Simulation summary

Formula	Space group	Case	Theory	Remark	Result	observed
monoclinic HfZr4Ti3Si8	#6	(001) biaxial strain, ε = +1.5%	PET-MAD-S 1.6 (machine-learned potential)	-	energy relative to the unstrained structure 6.542 meV/atom; mean in-plane normal stress in the tension-positive convention 4.121 GPa	-
orthorhombic MnFeNi2P2	#31	(001) biaxial strain, ε = +1%	PET-OMat-S (machine-learned potential)	-	energy relative to the unstrained structure 1.803 meV/atom; mean in-plane normal stress in the tension-positive convention 2.585 GPa	-
trigonal Hf2TiSe6	#164	lattice fixed to that of Hf2ZrSe6	HSE06	-	calculated bandgap 0.63 eV	-
Al2PAs	Pm	-	GFN1-xTB (tight binding)	without LO-TO splitting	top zone-centre optical mode 411 cm^-1	-
Cu3ZnO4	Pm-3m	-	PBE	-	cell volume per atom 9.7 Å^3/atom	-
GeSiN2O	Cm	-2.25% biaxial strain in the (100) plane	r2SCAN	-	hole effective mass (harmonic mean over directions) 1.890 m0; energy relative to the unstrained structure 13.40 meV/atom; mean in-plane normal stress in the tension-positive convention -7.257 GPa	-
rhombohedral CdFeC2O6	#148	-	HSE06	-	magnetization M 0.40 μ_B/atom	-
hexagonal HfRhGe	#189	uniaxial [0001] strain of -1%	r2SCAN	-	cell volume per atom 16.2 Å^3/atom	-
BaAlSiH	P3m1	-	HSE06	-	calculated minimum direct band gap 1.767 eV	-
tetragonal ordered Cd0.8Zn0.2O	#139	-	PBE+D2	doubtful: it includes the strain energy of another functional's geometry	formation energy per atom -1.10 eV per atom	-
monoclinic Si6CSn5	#8	-	PET-OMat-S (machine-learned potential)	without LO-TO splitting	top zone-centre optical mode 775 cm^-1	-
orthorhombic KLaSi4	#47	-	PBE	-	density of states within about 0.2 eV of the Fermi energy 0.329 states/eV per atom	-
monoclinic TiWO5	#9	-	HSE06	-	calculated bandgap 3.24 eV	-
CuInTe2	I-42d	+0.75% biaxial strain in the (110) plane	PBE	-	strain along the (110) plane normal -0.550 %	-
rhombohedral Ca3Ni7B2	#166	-	PBE	-	cell volume per atom 13.5 Å^3/atom	volume 13.71 Å³/atom (diffraction)
MoSSe	P-3m1	P-3m1 order with 10% unlike pairs	PET-OMAD-S+D3(BJ) (machine-learned potential)	-	configurational energy relative to the ordered P-6m2 structure containing 30% unlike pairs 0.784 meV/atom	-